Simulation summary

A15 V3Au (Pm-3n), (210) surface | r2SCAN | E$_{vac}$ − E$_{F}$ 4.16 eV
Mn3Ga2Al (P4/mmm), (110) surface | r2SCAN | E$_{vac}$ − E$_{F}$ 4.48 eV
Zn$_{2}$Sm (121) (Imma) | r2SCAN | E$_{vac}$ − E$_{F}$ 3.48 eV
RhTiSi (210) (Pnma) | r2SCAN | E$_{vac}$ − E$_{F}$ 4.64 eV
Cu$_{2}$SrSi$_{2}$ (102) (I4/mmm) | PBEsol | E$_{vac}$ − E$_{F}$ 3.26 eV
iron germanide (010) (C2/m) | r2SCAN | E$_{vac}$ − E$_{F}$ 4.80 eV
Sn$_{2}$Te$_{3}$ (001) (P4/nmm) | r2SCAN+rVV10 | E$_{vac}$ − E$_{F}$ 4.80 eV
CuPS (100) (Pnma) | r2SCAN+rVV10 | E$_{vac}$ − E$_{F}$ 4.40 eV
W$_{8}$Ta (301) (I4/mmm) | r2SCAN+rVV10 | E$_{vac}$ − E$_{F}$ 4.90 eV
Co$_{2}$Er$_{3}$Ge$_{4}$ (20$\bar{1}$) (C2/m) | r2SCAN | E$_{vac}$ − E$_{F}$ 3.35 eV
Hf$_{3}$Sc$_{2}$Ge$_{4}$ (10$\bar{1}$) (P2$_{1}$/c) | r2SCAN | E$_{vac}$ − E$_{F}$ 3.62 eV
Bi$_{2}$ZnTi$_{4}$ (100) (I4/mcm) | r2SCAN | E$_{vac}$ − E$_{F}$ 3.87 eV
Al$_{3}$Fe$_{14}$Dy$_{2}$ (10$\bar{1}$1) (R$\bar{3}$m) | r2SCAN | E$_{vac}$ − E$_{F}$ 3.93 eV
AlTi2O5 (Cmcm), (100) surface | r2SCAN | E$_{vac}$ − E$_{F}$ 3.33 eV
GaY$_{3}$S$_{2}$ (103) (Immm) | r2SCAN | E$_{vac}$ − E$_{F}$ 3.22 eV
PtSn4 (Ccce), (010) surface | PBEsol | E$_{vac}$ − E$_{F}$ 4.16 eV [experimental value: PtSn4 (orthorhombic PtSn4, Ccce): work function = 4.7 eV (film, (010) face, photoemission secondary electron cut-off)]
Tb$_{4}$TeS$_{3}$ (10$\bar{1}$2) (P6$_{3}$/mmc) | r2SCAN+rVV10 | E$_{vac}$ − E$_{F}$ 3.19 eV
In$_{2}$PtCa (130) (Cmcm) | r2SCAN | E$_{vac}$ − E$_{F}$ 3.76 eV
InHfAg$_{2}$ (311) (Fm$\bar{3}$m) | r2SCAN | E$_{vac}$ − E$_{F}$ 4.15 eV
Fe5Co6Al (Immm), (123) surface | r2SCAN | E$_{vac}$ − E$_{F}$ 4.87 eV
In$_{5}$Li$_{2}$ (001) (P4/mbm) | r2SCAN | E$_{vac}$ − E$_{F}$ 3.41 eV
Ir$_{2}$Zr$_{3}$Y (010) (Pmc2$_{1}$) | r2SCAN | E$_{vac}$ − E$_{F}$ 2.99 eV
Hf2Nb2C3 (R-3m), (10-14) surface | r2SCAN | E$_{vac}$ − E$_{F}$ 3.32 eV
V$_{2}$TiN (110) (P4/nmm) | r2SCAN | E$_{vac}$ − E$_{F}$ 4.11 eV